DFT results

NiAuSn8 [C222]; r2SCAN meta-GGA; length of lattice vector a: 6.442 Å; lattice parameter b: 11.56 Å; unit-cell parameter c: 6.472 Å; density: 8.308 g/cm3; average nearest-neighbor distance ⟨d_NN⟩: 2.728 Å
trigonal Sn4Ru6Pd [P3m1, trigonal], under an applied pressure of 9 GPa; DFT (PBEsol); length of lattice vector a: 4.335 Å; unit-cell parameter c: 10.69 Å; density: 11.34 g/cm3; average nearest-neighbor distance ⟨d_NN⟩: 2.580 Å; minimum distance from Sn to its nearest neighbors: 2.519 Å; longest Sn bond length in the first coordination shell: 2.991 Å
monoclinic C10H8N6 [P21, monoclinic], under an applied pressure of 1.5 GPa; HSE06+D3; length of lattice vector a: 5.402 Å; lattice parameter b: 8.531 Å; unit-cell parameter c: 9.943 Å; density: 1.543 g/cm3; average nearest-neighbor distance ⟨d_NN⟩: 1.160 Å; minimum distance from H to its nearest neighbors: 1.073 Å; vs measured: C10H8N6 (P21): a = 5.541, b = 8.931, c = 10.292 Å (single crystal, 172 K, single-crystal X-ray diffraction, on the paper's own axes)
trigonal MoNb4Si3C8 [P3m1, trigonal], biaxial ε_∥ = -1.6%, (0001) plane; r2SCAN meta-GGA; length of lattice vector a: 3.170 Å; unit-cell parameter c: 22.64 Å; density: 5.458 g/cm3; average nearest-neighbor distance ⟨d_NN⟩: 1.969 Å; minimum distance from Si to its nearest neighbors: 1.908 Å; longest Si bond length in the first coordination shell: 1.939 Å
Mo2VPtSe8 [P2/m], at 2 GPa; r2SCAN+rVV10; length of lattice vector a: 6.072 Å; lattice parameter b: 3.429 Å; unit-cell parameter c: 11.64 Å; density: 7.328 g/cm3; average nearest-neighbor distance ⟨d_NN⟩: 2.508 Å; average V-site bond length (6 nearest neighbors): 2.502 Å
SnSb2Te4 [R-3m], at 1.5 GPa; r2SCAN+rVV10; length of lattice vector a: 4.303 Å; unit-cell parameter c: 41.15 Å; density: 6.589 g/cm3; average nearest-neighbor distance ⟨d_NN⟩: 3.042 Å; minimum distance from Sn to its nearest neighbors: 3.108 Å; longest Sn bond length in the first coordination shell: 3.108 Å; vs measured: SnSb2Te4 (R-3m) at ambient pressure: a = 4.296, c = 41.542 Å (powder X-ray diffraction at room temperature); SnSb2Te4 (trigonal, R-3m) at ambient pressure: density = 6.493 g/cm³ (calculated from lattice parameters)
orthorhombic MoTaAsP [Imm2, orthorhombic], +1.5% [100] uniaxial strain; r2SCAN meta-GGA; length of lattice vector a: 3.359 Å; lattice parameter b: 3.360 Å; unit-cell parameter c: 11.35 Å; density: 9.925 g/cm3; average nearest-neighbor distance ⟨d_NN⟩: 2.515 Å; minimum distance from Ta to its nearest neighbors: 2.532 Å
C9H9ClN2O2 [P-1]; r2SCAN+D3(BJ); length of lattice vector a: 6.950 Å; lattice parameter b: 7.283 Å; unit-cell parameter c: 9.359 Å; density: 1.595 g/cm3; average nearest-neighbor distance ⟨d_NN⟩: 1.197 Å; minimum distance from Cl to its nearest neighbors: 1.747 Å; vs measured: a = 7.162, b = 7.417, c = 9.469 Å (298 K, X-ray diffraction, on the paper's own axes)
monoclinic aluminum orthoniobate, -1.6% [010] uniaxial strain; r2SCAN meta-GGA; length of lattice vector a: 12.21 Å; lattice parameter b: 3.704 Å; unit-cell parameter c: 6.503 Å; density: 4.366 g/cm3; average nearest-neighbor distance ⟨d_NN⟩: 1.854 Å; minimum distance from Al to its nearest neighbors: 1.841 Å; vs measured: AlNbO4 (C2/m): a = 12.156, b = 3.735, c = 6.489 Å (X-ray powder diffraction, on the paper's own axes)
SrBaZrVO6 [F-43m]; r2SCAN meta-GGA; length of lattice vector a: 8.062 Å; density: 5.870 g/cm3; average nearest-neighbor distance ⟨d_NN⟩: 2.137 Å
rhombohedral Sc8Ge4N [R-3m, rhombohedral], under an applied pressure of 5 GPa; DFT (PBEsol); length of lattice vector a: 6.436 Å; unit-cell parameter c: 19.77 Å; density: 4.665 g/cm3; average nearest-neighbor distance ⟨d_NN⟩: 2.440 Å
Sc4Bi3Se [Cmmm], at 3 GPa; r2SCAN meta-GGA; length of lattice vector a: 8.234 Å; lattice parameter b: 11.61 Å; unit-cell parameter c: 4.099 Å; density: 7.505 g/cm3; average nearest-neighbor distance ⟨d_NN⟩: 2.867 Å; minimum distance from Sc to its nearest neighbors: 2.826 Å